DFT results

At the B3LYP level, rock-salt zirconium monocarbide shows a formation energy of -0.96 eV per atom. When ZrC (Fm-3m) is measured, the formation enthalpy is -47.7 kcal/mol, or -1.03 eV/atom (cubic).

According to HSE06+D3, CePt (space group Cmcm) has a spin contribution to the Ce magnetic moment of 0.99 μ_B.

At the vdW-DF-cx level, Tl₆SeI₄ (thallium selenide iodide) (space group P4/mnc) shows a formation energy of -0.55 eV per atom. Measurements on it find a formation enthalpy of -609.7 kJ/mol (298 K, EMF).

At the PBEsol, Reuss's bound at 300 K, on the crystal relaxed again in that level, TmZn (space group Pm3̄m) shows a K0 of 70 GPa. In experiments on it, the bulk modulus is 70.7 GPa (300 K).

At the B3LYP level, Zn₃As₂ (trizinc diarsenide) (space group P4₂/nmc) shows a calculated bandgap energy of 0.92 eV. Experimentally, Zn3As2 (tetragonal) has a band gap of 0.93 eV (300 K).

According to r²SCANh, NZP-type O₁₂P₃RbTi₂ has a K0 of 133 GPa. As measured, it has a bulk modulus of 104 GPa (R-3c, single crystal, high-pressure single-crystal XRD).

According to HSE06+D3, GeK₄P₄S₁₂ (space group C2/c) has a calculated smallest valence-to-conduction band separation at the same k-point of 3.20 eV.

According to r²SCANh, wolframite-type zinc tungsten oxide has a θD of 403 K.

At the RPBE level, rock-salt rubidium iodide (space group Fm3̄m) shows a formation energy of -1.53 eV per atom. Experimentally, it has a formation enthalpy of -328.4 kJ/mol (298 K).

According to r²SCAN, CaZnOS (calcium zinc oxysulfide) (space group P6₃mc) has a formation energy of -2.10 eV per atom.

At the r²SCANh level, gadolinium orthoaluminate perovskite (space group Pnma) (remark: in its own antiferromagnetic order) shows a net spin moment of 0.00 μB/atom.

According to r²SCAN0, 2-manganese tetraphosphide (space group P1̄) has a cell length a of 5.068 angstrom, a b of 5.777 angstrom, a unit-cell parameter c of 5.824 angstrom, a lattice angle α of 107.40 deg, a lattice angle β of 116.02 deg and an interaxial angle gamma of 93.74 deg. In the lab, it shows a = 5.861, b = 5.104, c = 5.836 Å (diffraction, on the paper's own axes).

At the r²SCANh level, Na₂O₁₂Se₄Zn₃ (space group C2/c) shows a calculated smallest valence-to-conduction band separation at the same k-point of 5.09 eV.

According to revPBE+D3, 413 MAX phase AlN₃Ti₄ has a V/N of 10.8 Å³/atom. In experiments on AlN3Ti4 (P63/mmc), the volume is 11.33 Å³/atom (diffraction).

At the HSEsol level, Sr2Co2O5 (space group Ima2) shows a calculated bandgap energy of 2.59 eV.

At the r²SCAN level, aragonite-type strontium carbonate shows a cell length a of 5.991 angstrom, a b of 5.116 angstrom and a unit-cell parameter c of 8.426 angstrom. As measured, it has a = 5.11 Å (oP20, on the paper's own axes).

At the r²SCAN+rVV10 level, Co2SiO4 (space group Pnma) shows a cell length a of 10.184 angstrom, a b of 5.952 angstrom and a unit-cell parameter c of 4.776 angstrom. In the lab, it shows a = 10.3 Å (diffraction, on the paper's own axes).

According to vdW-DF3-opt2, LuNiSi₃ (space group Cmmm) has a sound velocity, longitudinal of 5.91 km s⁻¹, a shear-wave speed of 3.52 km s⁻¹ and a θD of 461 K.

According to HSEsol, Cu₂Y (space group Imma) has a V/N of 17.5 Å³/atom. Measurements on it find a volume of 18.07 Å³/atom (diffraction).

At the AM05 level, pyrite-type platinum diantimonide (space group Pa3̄) shows an elastic stiffness coefficient c33 of 239 GPa, an elastic stiffness coefficient c44 of 49.9 GPa and an elastic stiffness coefficient c66 of 49.9 GPa. Measurements on it find a C44 of 59 GPa (pyrite, single crystal, 298 K, ultrasonic pulse-echo).

At the HSEsol level, B1 strontium monoselenide shows a V/N of 29.9 Å³/atom. Experiment gives it a volume of 30.23 Å³/atom (diffraction).

According to r²SCAN+D4, Bi₄Si₃O₁₂ (bismuth orthosilicate) (space group I4̄3d) has a K0 of 70 GPa.

According to AFQMC, rock-salt barium monoselenide (lattice parameters and atomic positions from r2SCAN+rVV10) (remark: in a supercell of 8 atoms, carried to the infinite crystal by the RPA) has a V/N of 35.9 Å³/atom. In the lab, BaSe (Fm-3m) shows a volume of 35.94 Å³/atom (diffraction).

At the HSE06+D3 level, rock-salt strontium sulphide (space group Fm3̄m) shows a formation energy of -2.48 eV per atom. Experimentally, it has a formation enthalpy of -472.4 kJ/mol (298 K).

According to HSE06+D3, chalcopyrite copper gallium disulfide (space group I4̄2d) has a static εr of 8.5. In the lab, it shows a static permittivity of 9.53 (average over crystal directions).

At the LAK level, diaspore (aluminum oxide hydroxide) (space group Pnma) shows a cell length a of 9.458 angstrom, a b of 2.855 angstrom and a unit-cell parameter c of 4.442 angstrom. In the lab, it shows a = 9.425, b = 2.845, c = 4.401 Å (diffraction, on the paper's own axes).

At the r²SCAN+rVV10 level, CdI2-type hafnium(IV) telluride shows a V/N of 30.9 Å³/atom.

According to r²SCAN+rVV10, BiSeI (bismuth selenide iodide) (space group Pnma) has a V/N of 33.0 Å³/atom. When BiSeI (Pnma) is measured, the volume is 32.34 Å³/atom (293 K, diffraction).

According to HSE, SrSeO₄ (strontium selenate) (space group P2₁/c) has a calculated bandgap energy of 6.02 eV.

At the revPBE+D3 level, VMoO₅ (vanadyl molybdate) (space group P4/n) (remark: D3 may have made this false) shows a spin contribution to the V magnetic moment of 0.52 μ_B. In the lab, it shows an ordered moment of 0.41 μB (for V, 2 K, neutron powder diffraction).

At the r²SCANh level, H₄B₂O₄ (hypodiboric acid) (space group P2₁/c) shows a cell length a of 7.443 angstrom, a b of 7.644 angstrom, a unit-cell parameter c of 7.059 angstrom and a lattice angle β of 116.44 deg.

At the GGA-PBE level, C14 CaMg₂ shows a V/N of 28.3 Å³/atom. As measured, it has a volume of 28.62 Å³/atom (diffraction).